DFT results

| Compound | Space group | System | Functional | Result | experiment |
|---|---|---|---|---|---|
| omega-phase Ti | - | - | GGA-PBEsol | polycrystalline P-wave velocity 6.529 km s⁻¹; S-wave velocity of the polycrystalline material 3.650 km s⁻¹; Debye temperature from elastic constants 475.4 K | Ti (P63/mmc): longitudinal speed of sound = 6.07 km/s (polycrystal, 295 K), transverse speed of sound = 3.12 km/s (commercially pure); Ti (α, P63/mmc): Debye temperature = 420 K (calorimetric) |
| Li2CdPb | Fm-3m | - | r2SCAN meta-GGA | DOS near EF (about ±0.2 eV) 0.322 states/eV per atom; mean magnitude of the group velocity on the Fermi surface 10.70 10⁵ m/s | - |
| MnHg | P4/mmm | with the lattice vectors of PdHg | GGA-PBE | elastic stiffness c11 115.3 GPa; elastic stiffness c12 52.58 GPa; elastic stiffness c13 78.23 GPa; elastic stiffness c33 102.8 GPa; elastic stiffness c44 44.88 GPa; Voigt-Reuss-Hill Poisson ratio ν_VRH 0.348 | - |
| CuZnCl4 | P-4m2 | -0.75% isotropic strain within the (001) plane | PBE+D3(BJ) | volume per atom 23.2 Å3/atom | - |